[DFT (PBEsol)] Ag5H4F (R-3m): min. optical phonon freq. at Γ (imag. as negative) = -391.2 cm⁻¹
[DFT (PBEsol)] ordered K₀.₅Rb₀.₅AgO₂ (Amm2, No. 38), P = 10 GPa: min. optical phonon freq. at Γ (imag. as negative) = -67.85 cm⁻¹
[DFT (PBEsol)] CaZnAl₆ (P4/mmm, No. 123) (remark: without LO-TO splitting): ω_max(Γ) = 409 cm⁻¹
[DFT (PBEsol)] Ti₂Si₃C₅ (P3m1, No. 156): formation energy from the elements = -0.16 eV/atom
[DFT (r2SCAN)] HfTaIn₄ (P4/mmm, No. 123), (001) plane strained biaxially by +1% (remark: without LO-TO splitting): ω_max(Γ) = 168 cm⁻¹
[WC] Be₂HgSSe₂ (Cmc2₁, No. 36): calculated E_gap = 1.82 eV
[DFT (LDA)] CdPbTeO₆ (P312, No. 149): electron effective mass m* = 0.20 m₀
[PBEsol+D3] Cs2GeCl5Br (I4mm): single-crystal elastic constant C13 = 15.39 GPa, single-crystal elastic constant C33 = 26.96 GPa, single-crystal elastic constant C44 = 13.18 GPa, Poisson's ratio (Voigt–Reuss–Hill average) = 0.283, longitudinal acoustic velocity (polycrystalline average) = 2.862 km/s, transverse sound velocity vt of the polycrystalline aggregate = 1.573 km/s
[DFT (r2SCAN)] BaSrSn (F4̄3m, No. 216) (remark: without LO-TO splitting): ω_max(Γ) = 101 cm⁻¹
[MACE-MPA-0 (machine-learned potential)] Cs3TaS2Se2 (Fmm2), -2% biaxial strain in the (001) plane: min. optical phonon freq. at Γ (imag. as negative) = 30.22 cm⁻¹
[hybrid DFT (HSE06)] CoPdB2 (Amm2): bulk elastic modulus = 257 GPa
[DFT (PBEsol)] CaLaZn₄ (Imm2, No. 44): N(E) within ~0.2 eV of EF = 0.734 states/eV per atom, Hill-averaged shear modulus GH = 22.38 GPa, Hill-averaged Young's modulus = 59.18 GPa, Poisson's ratio (Voigt–Reuss–Hill average) = 0.322, longitudinal acoustic velocity (polycrystalline average) = 3.811 km/s, transverse sound velocity vt of the polycrystalline aggregate = 1.952 km/s
[EAM (force field)] MoCu2Au2 (P-3m1): single-crystal elastic constant C44 = 29.75 GPa, Poisson's ratio (Voigt–Reuss–Hill average) = 0.395
[DD-RSH-CAM] CaHfN2 (I-42d): calculated min. direct gap = 4.145 eV
[hybrid DFT (HSE06)] Co₃Al₂B₂ (Cmmm, No. 65): formation energy from the elements = -0.19 eV/atom
[r2SCAN+D3(BJ)] Hf₂NbSe₂Te₄ (P3m1, No. 156): cell volume per atom = 27.5 Å^3/atom
[DFT (r2SCAN)] Nb₃Ru (Fm3̄m, No. 225): a-axis length = 6.432 Å, ρ_calc = 9.482 g/cm3, ⟨dNN⟩ = 2.785 Å
[PBEsol on HSE06 bands+SOC] BaMg₂S₃ (P3̄m1, No. 164): 300 K electron mobility averaged over x, y and z = 40.85 cm²/(V s), μn (⊥ c, T = 300 K) = 44.65 cm²/(V s), electron mobility parallel to c at 300 K = 33.26 cm²/(V s), hole mobility μh at 300 K (averaged over directions) = 37.51 cm²/(V s), in-plane (ab) hole mobility at 300 K = 24.47 cm²/(V s), hole mobility along the c axis at 300 K = 63.58 cm²/(V s)
[MACE-MPA-0 (machine-learned potential)] ordered BaZn₀.₂₅Cd₀.₇₅Sn (Imm2, No. 44): cell volume per atom = 34.3 Å^3/atom
[r2SCAN+rVV10] GeO₂ (Pna2₁, No. 33), +0.5% [100] uniaxial strain: calculated E_gap = 4.34 eV [observed: unstrained GeO2 (rutile, P42/mnm): band gap 4.6 eV]
[DFT (r2SCAN)] L12 NbRu₃, under uniaxial strain of +2% in the [001] direction, other dimensions fixed: ⟨dNN⟩ = 2.738 Å, minimum first-shell coordination distance d_min of Ru = 2.738 Å, maximum distance from Ru to its first-shell neighbors = 2.765 Å
[GFN1-xTB (tight binding)] 3R-WS₂ (R3m, No. 160) (remark: doubtful: it relaxed to a cell whose proportions differ from the given one's by over 8%): cell volume per atom = 16.9 Å^3/atom [observed: volume 17.74 Å³/atom (diffraction)]
[PET-MAD-S 1.6 (machine-learned potential)] NaLiTa2S4 (P-3m1): bulk elastic modulus = 82 GPa
[DFT (PBEsol)] ReIr5 (Cmmm), -1.5% biaxial strain in the (001) plane: min. optical phonon freq. at Γ (imag. as negative) = 122.2 cm⁻¹
[DFT (LDA)] MoMn₂Al (Fm3̄m, No. 225): magnetic moment = 0.26 μ_B/atom
[HSE06+D3] GeIBr2 (C2/m), at 4 GPa: a-axis length = 6.545 Å, lattice parameter b = 10.91 Å, c lattice constant = 7.291 Å, ρ_calc = 4.879 g/cm3, ⟨dNN⟩ = 2.324 Å, minimum first-shell coordination distance d_min of I = 2.463 Å
[DFT (LDA)] HfTe₃ (P2₁/m, No. 11): formation energy from the elements = -0.62 eV/atom
[DFT (r2SCAN)] NiNbVO₆ (P1, No. 1): Debye temperature ΘD from the average sound velocity = 408.3 K
[rigid-ion Morse (force field)] Zn₂ZrO₄ (Imma, No. 74): Hill-averaged shear modulus GH = 68.14 GPa, Hill-averaged Young's modulus = 179.2 GPa, Poisson's ratio (Voigt–Reuss–Hill average) = 0.315, longitudinal acoustic velocity (polycrystalline average) = 6.586 km/s, transverse sound velocity vt of the polycrystalline aggregate = 3.426 km/s, Debye temperature ΘD from the average sound velocity = 503.0 K
[DFT (LDA)] ScMgPd₆ (P4/mmm, No. 123): N(E) within ~0.2 eV of EF = 0.922 states/eV per atom
[hybrid DFT (HSE06)] ordered AgSn₀.₅Ge₀.₅Br₃ (R3, No. 146), under uniaxial strain of -4.5% in the [0001] direction, other dimensions fixed: calculated E_gap = 3.39 eV
[r2SCAN0] anatase HfO₂, P = 3 GPa: calculated E_gap = 7.32 eV [observed: HfO2 (phase not stated) at ambient pressure: band gap 5.68 eV]